Calculated properties

SevenNet-l3i5 (machine-learned potential) run on Co2Mg4NiZn (space group R-3m, no. 166) (remark: without LO-TO splitting) finished: highest phonon wavenumber at q = 0 (without LO–TO splitting) = 278 cm⁻¹
DFT (PBEsol) run on AlIn2N4P (space group Pm, no. 6) finished: theoretical energy gap = 0.00 eV
DFT (LDA) run on Ga2SbP (space group Pmc21), on the lattice of Ga2AsP finished: theoretical minimum direct energy gap = 0.265 eV
DFT (PBEsol) run on CaCo5 (space group P6/mmm, no. 191), +1.2% [11-20]/[1-100] shear strain finished: theoretical energy gap = 0.00 eV
DFT (PBEsol) run on PdTa3 (space group Cmmm, no. 65) finished: bulk modulus B0 = 214 GPa
mBEEF run on FeHfMnRh (space group F-43m, no. 216) finished: N(E) within ~0.4 eV of EF = 0.823 states/eV per atom, spin polarisation of the electronic states near the Fermi level = -5.79 %, largest atomic spin magnetic moment = 3.716 Bohr magnetons
DFT (PBEsol) run on Na2S3Sb2Se (space group R-3m, no. 166) (remark: doubtful: the cell's symmetry or starting geometry may have kept it from a lower structure) finished: formation enthalpy = -0.66 eV atom⁻¹
hybrid DFT (HSE06) run on CGe (space group P6_3/mmc, no. 194) finished: theoretical energy gap = 1.07 eV
DFT (PBEsol) run on PdSnU (space group P6/mmm, no. 191) finished: Voigt–Reuss–Hill shear modulus = 50.97 GPa, E_VRH = 134.0 GPa, relative energy vs. the P63/mmc polymorph = 164.6 meV per atom, VRH Poisson's ratio = 0.314, longitudinal acoustic velocity (polycrystalline average) = 3.827 km/s, polycrystalline transverse sound velocity = 1.992 km/s
HSE06+D3 run on C4H8CuN2O4 (space group P21/c), at 2 GPa finished: lattice constant a = 9.230 angstrom, unit-cell parameter b = 4.978 angstrom, cell length c = 13.76 angstrom, D_calc = 2.406 g/cm^3, avg. NN distance rNN = 1.163 angstrom, minimum first-shell coordination distance d_min of N = 1.017 angstrom; vs observed: C4H8CuN2O4 (P21/c): a = 9.427 Å (single crystal, 298 K, single-crystal X-ray diffraction, on the paper's own axes)
DFT (r2SCAN) run on As2Ni9Zn (space group P4/mmm, no. 123) finished: D_calc = 9.279 g/cm^3, avg. NN distance rNN = 2.461 angstrom, lattice constant a = 3.541 angstrom, cell length c = 10.61 angstrom, mean distance between the arsenic site and the 12 closest atoms = 2.501 angstrom
DFT (r2SCAN) run on Ag2Cu4Pt (space group Imm2, no. 44) finished: maximum first-shell bond length around silver = 2.944 angstrom
DFT (PBEsol) run on AlBa4Mg3 (space group P4/mmm, no. 123) (remark: without LO-TO splitting) finished: highest phonon wavenumber at q = 0 (without LO–TO splitting) = 165 cm⁻¹
DFT (r2SCAN) run on ReTa4 (space group I4/m, no. 87) finished: N(E) within ~0.2 eV of EF = 0.768 states/eV per atom
hybrid DFT (HSE06) run on NiGeO3 (space group R32), R32 order with 88% unlike pairs (remark: not the ground state) finished: D_calc = 6.321 g/cm^3, avg. NN distance rNN = 1.916 angstrom, lattice constant a = 4.964 angstrom, cell length c = 26.49 angstrom
hybrid DFT (HSE06) run on β-MoB (space group Cmcm), +1% biaxial strain in the (100) plane, other dimensions held finished: N(E) within ~0.2 eV of EF = 0.349 states/eV per atom, average Fermi velocity = 7.206 10⁵ m/s, ΔE vs. the undeformed cell = 5.061 meV per atom, half-trace of the in-plane stress tensor (compression negative) = 7.839 GPa
mTASK run on Al7As2PSb4 (space group R3m, no. 160), under an applied pressure of 2 GPa finished: conduction-band effective mass = 0.34 m_e
DFT (PBEsol) run on Bi-IV (space group Cmce, no. 64), -1% uniaxial strain parallel to [010] finished: N(E) within ~0.2 eV of EF = 0.553 states/eV per atom, ΔE vs. the undeformed cell = 0.497 meV per atom, σ (uniaxial, tension positive) = -0.451 GPa
DFT (r2SCAN) run on Cd2HgTe4Zn (space group Cm, no. 8), +4.5% [001]/[010] shear strain finished: theoretical minimum direct energy gap = 0.653 eV
MGGAC run on AuInS2 (space group P42/m), +1% biaxial strain in the (001) plane finished: conduction-band effective mass = 1.45 m_e
DFT (PBEsol) run on Cu2Fe (space group P2_1/m, no. 11), +4.5% [100]/[010] shear strain (remark: not the ground state) finished: N(E) within ~0.4 eV of EF = 1.069 states/eV per atom, largest atomic spin magnetic moment = 2.451 Bohr magnetons, ΔE vs. the undeformed cell = 6.533 meV per atom, tangential stress = 4.158 GPa
DFT (PBEsol) run on La3Si2C2 (space group I4/mmm) finished: formation enthalpy = -0.34 eV atom⁻¹
PET-OMAD-S (machine-learned potential) run on CHg2LaOs2 (space group P4/mmm, no. 123) (remark: without LO-TO splitting) finished: highest phonon wavenumber at q = 0 (without LO–TO splitting) = 501 cm⁻¹
DFT (PBEsol) run on AgCuPdS4 (space group Imma, no. 74) (remark: doubtful: the average over energy may be far from the value at the Fermi level itself, and can even change the other way) finished: N(E) within ~0.4 eV of EF = 0.516 states/eV per atom